GGA-PBEsol predicts that Ti₂Ru₃PtAl₂ [I4̄m2, no. 119] has a density of electronic states g(E) within roughly 0.2 eV on either side of the Fermi level of 0.080 states/eV per atom, a polycrystalline shear modulus in the Voigt-Reuss-Hill approximation of 124.3 GPa, a Hill-averaged Young's modulus of 315.9 GPa, an elastic stiffness coefficient c11 of 386.9 GPa, an elastic stiffness coefficient c12 of 151.6 GPa and an elastic stiffness coefficient c13 of 148.9 GPa.
r2SCAN+rVV10 predicts that CrFeSe₂ [P4̄m2, no. 115] (remark: not the ground state) has a density of electronic states g(E) within roughly 0.2 eV on either side of the Fermi level of 0.723 states/eV per atom, an average Fermi velocity of 2.722 10⁵ m/s, a spin polarisation near the Fermi level of 5.00 % and a maximum spin magnetic moment on a single atom of 1.896 μB.
HSE predicts that YNiAs [P6₃/mmc, no. 194] has a lowest optical phonon frequency at Γ (imaginary shown as negative) of 79.07 cm⁻¹.
r²SCAN predicts that B₄PAsSb₂ [I4̄2m, no. 121] has a directionally averaged hole effective mass (harmonic mean) of 0.223 mₑ.
AM05 predicts that Cu₂SiSe₃ [Cc, no. 9] has a volume per atom of 21.1 Å3/atom.
PBEsol+SOC predicts that TaVMoRu [F4̄3m, no. 216] has a density of electronic states g(E) within roughly 0.2 eV on either side of the Fermi level of 0.519 states/eV per atom.
HSE gives Zr₄SnC₂Sb [P6̄m2, no. 187] a volume per atom of 17.8 Å3/atom.
HSE predicts that Ba2CuZn [R3m] (at 3 GPa) has a density of electronic states g(E) within roughly 0.2 eV on either side of the Fermi level of 0.743 states/eV per atom and an average Fermi velocity of 4.310 10⁵ m/s.
HSE predicts that ordered Ba₂AuAs₀.₅P₀.₅ [P2/m, no. 10] has a computed Eg of 1.06 eV.
rVV10 predicts that InSbS₄ [P2/m, no. 10] (-1.5% axial strain along [010] at fixed cross-section) (remark: doubtful: it relaxed to a cell whose proportions differ from the given one's by over 8%; without LO-TO splitting) has a maximum zone-center phonon frequency (no LO-TO splitting) of 316 cm⁻¹.
r²SCAN predicts that Al4PAs3 [Pmm2] (-4.5% uniaxial strain along [001]) has an a of 4.040 angstrom, a cell length b of 8.082 angstrom, a length of lattice vector c of 5.365 angstrom, a ρ of 3.447 g cm⁻³, an average nearest-neighbor distance ⟨dNN⟩ of 2.406 angstrom and a min. As–1NN distance of 2.438 angstrom.
MS-PBEl predicts that ordered Ta₀.₇₅Nb₀.₂₅W₁.₅Mo₀.₅ [Immm, no. 71] has a volume per atom of 16.3 Å3/atom.
HSE gives MgTe [R3m] a volume per atom of 33.7 Å3/atom. Experimentally, MgTe (P63mc) has a volume of 33.00 Å³/atom (diffraction).
r²SCAN predicts that Fr2MoAgCl6 [Fm-3m] has a lowest optical phonon frequency at Γ (imaginary shown as negative) of 42.07 cm⁻¹.
PET-OMAD-S (machine-learned potential) gives scheelite-type BaWO₄ a polycrystalline shear modulus in the Voigt-Reuss-Hill approximation of 24.51 GPa, a Hill-averaged Young's modulus of 64.74 GPa, an elastic stiffness coefficient c11 of 93.76 GPa, an elastic stiffness coefficient c12 of 56.44 GPa, an elastic stiffness coefficient c13 of 41.36 GPa and an elastic stiffness coefficient c33 of 80.93 GPa.
r²SCAN gives IrPd₂Al₄ [Cmmm, no. 65] an enthalpy of formation of -0.85 eV atom⁻¹.